DFT results

Ni-Ir-Cu compound NiIrCu₆ in P4/mmm, no. 123
functional: HSEsol
calculated band gap: 0.00 eV

Pt₅InGe (platinum indium germanide) in P4/mmm, no. 123, (001)-plane biaxial strain: +1.5%
functional: r2SCAN+SOC
calculated band gap: 0.00 eV

Ti3SiB in Cmcm, at 2 GPa
functional: HSE06
calculated band gap: 0.00 eV

YPdP in P-6m2
functional: r²SCAN
calculated band gap: 0.00 eV

CrPt2 in Immm
functional: r²SCAN
remark: not the ground state; doubtful
calculated band gap: 0.00 eV

Ta₂HfS₂Se₄ in P3m1, no. 156, 2 GPa
functional: EV93
calculated band gap: 0.00 eV

Nb₅Ge₃ (niobium germanide) in I4/mcm, no. 140, (100)-plane biaxial strain: -0.5%
functional: HSE12s
calculated band gap: 0.00 eV
expt.: unstrained Nb5Ge3 (I4/mcm): band gap = 0 eV (a metal, no gap)

Ag₂HgSnS₂Te₂ in C2, no. 5
functional: evGW0@r2SCAN
calculated band gap: 0.33 eV

delta-Al₃Ni₂, strained +4.5% in shear between [11̄00] and [112̄0]
functional: PBEsol+DMFT
calculated band gap: 0.00 eV

ReMoS₄ (rhenium molybdenum sulfide), freestanding sheet
functional: r²SCAN
calculated band gap: 0.00 eV

Pb₃SnSe₄ (lead tin selenide) in C2/m, no. 12
functional: MS0
calculated band gap: 0.20 eV

InAlPSb in P3m1, no. 156
functional: PBE0-1/3
calculated band gap: 1.96 eV

Sb₂PTe₃ in Cm, no. 8
functional: HSE06+D3(BJ)
calculated band gap: 0.00 eV

rock-salt InP in Fm-3m, +0.8% uniaxial strain along [110]
functional: HSE06
calculated band gap: 0.00 eV
expt.: unstrained InP (sphalerite, F-43m): band gap = 1.35 eV (at Γ)

BaNb₂O₆ (barium niobium oxide) in Pmma, no. 51, (001)-plane biaxial strain: -1.2%
functional: HSE06
calculated band gap: 3.24 eV
expt.: unstrained BaNb2O6 (C2221): band gap = 3.84 eV (powder, diffuse reflectance)

Ru7Al in Fm-3m, +4.5% shear strain between [110] and [001]
functional: r²SCAN
calculated band gap: 0.00 eV

Ba₃Sr₂PbO₆ (barium strontium lead oxide) in C2, no. 5
functional: DD-RSH-CAM
calculated band gap: 4.33 eV

PbAg2S2 in I41/amd
functional: mBJ
calculated band gap: 1.84 eV

Mg-Ta-Ru-Pt compound MgTaRuPt in F4̄3m, no. 216
functional: HSE06
calculated band gap: 0.00 eV

HfTi₅Si₄ (hafnium titanium silicide) in P4/m, no. 83
functional: mBEEF
calculated band gap: 0.00 eV

Pb₂Sn₂CdS₅ (lead tin cadmium sulfide) in R3m, no. 160, same cell size and shape as Pb₂Sn₂ZnS₅
functional: vdW-DF-cx
calculated band gap: 0.00 eV

ErNiO₂ (erbium nickel oxide) in R3̄m, no. 166
functional: HSE06
remark: not the ground state; doubtful: the run may have ended in a false, metastable or unconverged electronic or spin state
calculated band gap: 0.00 eV

Ca₆Bi₂O (calcium bismuth oxide) in Fm3̄m, no. 225
functional: HSE06
calculated band gap: 0.00 eV

Ba₂ScBiSn₂O₉ in Cmmm, no. 65
functional: HSE06
calculated band gap: 3.43 eV